| crystal | space group | system | functional | calculated band gap [eV] | observed |
|---|---|---|---|---|---|
| BaSrO2 | Fd-3m | - | HSE06 | 3.86 | - |
| La₄O₄Se₃ | No. 12 | - | G0W0 with spin-orbit coupling | 2.11 | La4O4Se3 (Amm2): band gap 1.89 eV (diffuse reflectance) |
| RuCo₂YB₂ | No. 65 | treated as non-magnetic | r2SCAN | 0.00 | - |
| Fe6ZnGa | P4/mmm | - | r2SCAN | 0.00 | - |
| GaCu₂Se₂I | No. 36 | - | r²SCAN+rVV10 | 0.47 | - |
| Bi₃MgCa₂Cs₃ | No. 67 | - | HSE06 | 1.41 | - |
| Cd2Mn5Fe2S10 | C2 | - | r²SCAN+rVV10 | 0.42 | - |
| ε-Bi2O3 | Pccn | - | HSE06 | 3.26 | Bi2O3 (δ): band gap 2.75 eV (indirect) |